Calculated properties

With Tersoff (force field), we obtain for Si3Ge5 (Cm) a volume per atom of 21.6 Å^3/atom.

With MACE-MPA-0 (machine-learned potential), we obtain for ZnB2ZrO6 (R-3) a volume per atom of 10.3 Å^3/atom.

Calculations on ZrTiSi4 (Amm2) (+0.5% uniaxial strain along [010]) with DFT (PBE) yield a volume per atom of 15.6 Å^3/atom.

Calculations on AlB3N2P2 (Cm, #8) with GFN1-xTB (tight binding) yield a volume per atom of 10.5 Å^3/atom.

With DFT (PBEsol), we obtain for CrHgSr2S4 (P4/mmm, #123) a volume per atom of 26.7 Å^3/atom.

Experiment gives GaCuO2 (R-3m) a volume of 11.32 Å³/atom (diffraction). With DFT (PBEsol), we obtain for 2H-GaCuO2 (P6_3/mmc, #194) a volume per atom of 10.9 Å^3/atom.

With PBE+U, we obtain for Hf2NiTlF11 (P-1, #2) a volume per atom of 15.0 Å^3/atom.

Calculations on PtSn2Se6 (P-3m1, #164) with PBE+D3(BJ) yield a volume per atom of 23.4 Å^3/atom.

With revPBE, we obtain for TaVN2 (Pmm2) (-3% uniaxial strain along [100]) a volume per atom of 9.8 Å^3/atom.

Calculations on Ge2C3 (R3m, #160) (pressurized to 2 GPa) with rVV10 yield a volume per atom of 11.4 Å^3/atom.

Calculations on TiSiC2 (R3m, #160) with PET-OMat-S+D3(BJ) (machine-learned potential) yield a volume per atom of 11.6 Å^3/atom.

Calculations on MoW2ZrN4 (P2/m, #10) ((001) biaxial strain, ε = -1%) with DFT (PBEsol) yield a volume per atom of 10.2 Å^3/atom.

With r2SCAN meta-GGA, we obtain for HfSi2N4 (P2_1/m, #11) a volume per atom of 12.2 Å^3/atom.

With PET-OMat-S+D3(BJ) (machine-learned potential), we obtain for ordered Bi2S1.5Te1.5 (Cm, #8) ((100) biaxial strain, ε = +0.8%) a volume per atom of 29.5 Å^3/atom.

With PET-OMat-S (machine-learned potential), we obtain for Al2GaP3 (Cc) a volume per atom of 20.9 Å^3/atom.

Calculations on ordered W0.5Mo0.5SSe (P-6m2, #187) ((0001) biaxial strain, ε = +0.5%) with GFN1-xTB (tight binding) yield a volume per atom of 18.4 Å^3/atom.

Calculations on ordered Mg0.5Zn0.5O (P3m1, #156) ((0001) biaxial strain, ε = +1%) with PET-OMat-S (machine-learned potential) yield a volume per atom of 12.4 Å^3/atom.

With PET-OMAD-S (machine-learned potential), we obtain for CdBaSe2 (R-3m, #166) (pressurized to 6 GPa) a volume per atom of 25.4 Å^3/atom.

Calculations on Al2Cu3Co2 (R3m, #160) ((0001) biaxial strain, ε = +1%) with DFT (PBEsol) yield a volume per atom of 12.2 Å^3/atom.

In the lab, Si3N4 (P63/m) at ambient pressure shows a volume of 10.40 Å³/atom (295 K, diffraction). Calculations on beta-Si3N4 (pressurized to 5 GPa) with MACE-MPA-0 (machine-learned potential) yield a volume per atom of 10.4 Å^3/atom.

When unstrained NbLaBa2O6 (C2/m) is measured, the volume is 16.10 Å³/atom (diffraction). Calculations on NbLaBa2O6 (C2/m, #12) ((010) biaxial strain, ε = +0.75%) with DFT (PBEsol) yield a volume per atom of 15.9 Å^3/atom.

Calculations on TaWSi2 (P4/mmm) with MACE-MPA-0 (machine-learned potential) yield a volume per atom of 15.7 Å^3/atom.

Calculations on Ca2BiTaO6 (P4/mmm) (at 12 GPa) with DFT (PBEsol) yield a volume per atom of 13.6 Å^3/atom.

With DFT-LDA, we obtain for SnPb (R-3m, #166) ((10-10) biaxial strain, ε = -1.5%) a volume per atom of 27.1 Å^3/atom.

With GFN1-xTB (tight binding), we obtain for Pt3Ti2S2Se8 (P-3m1, #164) a volume per atom of 18.4 Å^3/atom.

With DFT (PBEsol), we obtain for InTi2C (P6_3/mmc, #194) a volume per atom of 14.7 Å^3/atom.

In experiments on Li (Im-3m), the volume is 21.63 Å³/atom (293 K, diffraction). With optB88-vdW, we obtain for body-centered cubic Li a volume per atom of 19.8 Å^3/atom.

Calculations on rhombohedral B4C with revPBE yield a volume per atom of 7.6 Å^3/atom.

Experimentally, Ta (P-421m) has a volume of 18.44 Å³/atom (295 K, diffraction). Calculations on Ta (Fm-3m) with SevenNet-0 (machine-learned potential) yield a volume per atom of 18.8 Å^3/atom.

With DFT (PBEsol), we obtain for SnMnIn2Te4 (I-42m, #121) a volume per atom of 29.1 Å^3/atom.

In the lab, Al (Fm-3m) shows a volume of 16.60 Å³/atom (diffraction). With DFT (PBE), we obtain for Al a volume per atom of 16.4 Å^3/atom.

Calculations on Pb2Zn3SeTe4 (Imm2) with DFT-LDA yield a volume per atom of 31.7 Å^3/atom.